Fe2Se3O9 in P63/m, under uniaxial strain of +1.5% in the [0001] direction; DFT-PBEsol (remark: not the ground state); average volume per atom: 14.2 A^3/atom [measured: unstrained Fe2Se3O9 (P63/m): volume 14.04 Å³/atom (293 K, diffraction)]
PrAuSn in P63/mmc; PET-OMat-S (machine-learned potential); average volume per atom: 26.0 A^3/atom
ZrGe2SiO8 in C2, C2 order with 50% unlike pairs; SevenNet-0 (machine-learned potential); total energy minus that of the C2 configuration in which 100% of pairs are unlike: -6.592 meV per atom
Zr3P2S3 in P-62m; PET-OMat-S (machine-learned potential); formation energy per atom: -1.17 eV/atom
WC-type vanadium carbide; DFT-r2SCAN; total DOS at the Fermi energy: 1.039 states/eV per atom; average Fermi velocity: 2.756 10⁵ m/s
rock-salt LaS in Fm-3m; DFT-PBEsol; DOS within ~0.2 eV of EF: 0.547 states/eV per atom; average Fermi velocity: 7.217 10⁵ m/s; Tm: 2599 K [measured: melting point 2300 °C, or 2573 K]
Ti3MoRuCo in P4mm, +1% biaxial strain in the (001) plane; DFT-r2SCAN; calculated energy gap: 0.00 eV
Ga5P4As in R3m; SevenNet-l3i5 (machine-learned potential); Voigt–Reuss–Hill shear modulus: 36.92 GPa; Young's modulus (Voigt–Reuss–Hill average): 94.01 GPa; elastic constant C11: 126.1 GPa; elastic constant C12: 46.14 GPa; elastic constant C13: 36.30 GPa; elastic constant C33: 132.0 GPa